Compound	Space group	Case	Theory	Remark	Result	experimental value
NbP	I41md	+3% biaxial strain in the (110) plane, other dimensions held	DFT-PBE	-	average nearest-neighbor distance ⟨d_NN⟩ 2.560 Å; shortest center-to-vertex distance in the P coordination polyhedron 2.560 Å; largest P–ligand distance in the first coordination shell 2.626 Å	-
RuFeO2F2	C2/c	-	PBE+U	-	magnetic moment 0.0 μ_B/atom	-
Ag3In	Cmmm, orthorhombic	-	DFT-PBE	doubtful: it includes the strain energy of another functional's geometry	E_f 0.1 eV atom⁻¹	-
WSiC2	P63mc	+1.5% biaxial strain in the (0001) plane	PET-OMat-S (machine-learned potential)	without LO-TO splitting	highest phonon wavenumber at q = 0 (without LO–TO splitting) 728 1/cm	-
Al3Fe2Si	Fd-3m, cubic	-	DFT-PBE	-	cell length a 10.75 Å	a = 10.806 Å (single crystal, single-crystal X-ray diffraction)
ordered Sn0.75Ge0.25O2	Pmmm, orthorhombic	-	MACE-MPA-0 (machine-learned potential)	-	E − E(Immm ordering) 17.04 meV per atom	-
N7Nb5TaTi	I4mm, tetragonal	at 8 GPa	r²SCAN+rVV10	-	mean density of states in a window of roughly ±0.4 eV centred on E_F 0.405 states/eV per atom	-
AgCdO2	R-3m, rhombohedral	-	PW91	-	mean density of states in a window of roughly ±0.2 eV centred on E_F 0.784 states/eV per atom; Fermi velocity averaged over the Fermi surface 3.533 10⁵ m/s	-
CoGe	R-3m, rhombohedral	+0.5% biaxial strain in the (11-20) plane	rev-vdW-DF2	-	magnetic moment 0.1 μ_B/atom	-
TiIrO3	R-3	-	DFT-PBEsol	-	mean density of states in a window of roughly ±0.2 eV centred on E_F 0.603 states/eV per atom	-
hcp Co	P63/mmc	-	EAM (force field)	-	arithmetic mean of the Voigt and Reuss shear moduli 93.25 GPa; VRH Young's modulus 241.3 GPa; C11 313.3 GPa; C12 146.0 GPa; C13 119.9 GPa; C33 361.2 GPa	shear modulus = 76.532 GPa, Young's modulus = 211 GPa (in tension), C11 = 307 GPa (hcp), C12 = 165 GPa (hcp, single crystal, 298 K, adiabatic), C13 = 102.7 GPa, C33 = 357.4 GPa (hexagonal, single crystal, 298 K)
Se2Sn	-	free-standing 2D crystal, +2.4% biaxial strain in its plane	HSE06@PBE	-	ionisation energy 6.7 eV	-
GeN4Si2	R3m, rhombohedral	at 10 GPa	GFN1-xTB (tight binding)	-	calculated minimum direct energy gap 3.332 eV	-
ordered Cd0.5Hg0.5S	P3m1, trigonal	-0.75% biaxial strain in the (0001) plane	DFT-PBEsol	without LO-TO splitting	highest phonon wavenumber at q = 0 (without LO–TO splitting) 295 1/cm	-
ordered AlP0.5As0.5	R3m, rhombohedral	-	DFT-PBE	-	E_f -0.6 eV atom⁻¹	-
S3TeVW	P3m1, trigonal	on the lattice of TaWS3Te	PBE+D3(BJ)	-	mean density of states in a window of roughly ±0.2 eV centred on E_F 0.394 states/eV per atom; spin polarization near the Fermi level -56.19 %; maximum local spin moment 0.688 Bohr magnetons	-
Ga	Cmce	-	DFT-PBEsol	without LO-TO splitting	highest phonon wavenumber at q = 0 (without LO–TO splitting) 240 1/cm	highest zone-centre phonon = 246 cm⁻¹ (Raman scattering)
Ba2O9SrTi3	Pm, monoclinic	-2.4% biaxial strain in the (001) plane	DFT-r2SCAN	-	largest Ba–ligand distance in the first coordination shell 2.980 Å; (001) out-of-plane strain 3.736 %	-
ordered Mg0.5Zn0.5Se	P-4m2, tetragonal	-0.5% biaxial strain in the (100) plane	DFT-PBEsol	-	CBM effective mass 0.13 m0	-
ordered MnP0.5As0.5	Pmn21, orthorhombic	+1.5% biaxial strain in the (001) plane	DFT-PBEsol	-	largest As–ligand distance in the first coordination shell 2.797 Å; (001) out-of-plane strain -1.117 %	-
Nb2AsP	Pc	+1.5% uniaxial strain along [001], other dimensions held	DFT-PBEsol	-	elastic strain energy 3.251 meV per atom; uniaxial stress σ (positive in tension) 4.164 GPa	-
CdCl6Ti	-	free-standing 2D crystal, +2.4% biaxial strain in its plane	DFT-PBE	-	frequency of the lowest Γ-point optical mode (negative values denote imaginary frequencies) 36.98 1/cm	-
zinc blende Si0.5Ge0.5	-	-	LDA (VWN)	-	calculated bandgap energy 0.5 eV	Si0.5Ge0.5 (alloy, amorphous): optical gap = 1.43 eV (film, hydrogenated a-Si,Ge:H, about 50 at.% Ge, magnetron sputtered, Tauc plot)
N2NbTi	P2/m, monoclinic	-	DFT-PBEsol	-	mean density of states in a window of roughly ±0.4 eV centred on E_F 0.414 states/eV per atom	-
marcasite-type RuAs2	Pnnm	-	r²SCAN+rVV10	-	arithmetic mean of the Voigt and Reuss shear moduli 121.8 GPa; VRH Young's modulus 294.6 GPa; Hill-averaged Poisson ratio 0.209; aggregate compressional wave velocity V_P 6.312 km/s; speed of sound (shear waves, polycrystal) 3.830 km/s	-
ordered W0.5Mo0.5Te2	P-6m2, hexagonal	at 1.5 GPa	r²SCAN+rVV10	-	volume per atom 25 Å3/atom	-
rock salt BrNa	Fm-3m, cubic	-	PBE+D3(BJ)	-	E_f -1.8 eV atom⁻¹	formation enthalpy = -361 kJ/mol (cubic, 298 K)
wurtzite InSb	-	-1% biaxial strain in the (0001) plane	PET-OMAD-S (machine-learned potential)	-	volume per atom 34 Å3/atom	unstrained InSb (F-43m): volume = 33.98 Å³/atom (diffraction)
Sb2Se2Te	-	sheet, +0.75% uniaxial strain in its plane, at right angles to a shortest lattice vector	DFT-r2SCAN	doubtful	harmonic mean of the directional hole effective masses 0.667 m0	-
O4TiV	Cmmm, orthorhombic	-	DFT-PBE	-	mass per unit volume 4.340 g/cm3; average nearest-neighbor distance ⟨d_NN⟩ 1.937 Å; cell length a 6.518 Å; unit cell dimension b 6.578 Å; c lattice constant 2.906 Å; mean bond length between the Ti site and its 6 nearest neighbours 1.971 Å	-
β-N4Si3	-	+4.5% shear strain between [11-20] and [1-100]	GFN1-xTB (tight binding)	-	harmonic mean of the directional hole effective masses 1.706 m0; elastic strain energy 5.804 meV per atom; stress in shear 3.662 GPa	-
CuF3Li2	Immm, orthorhombic	at 4.5 GPa	r²SCAN+D3(BJ)	-	CBM effective mass 0.73 m0	-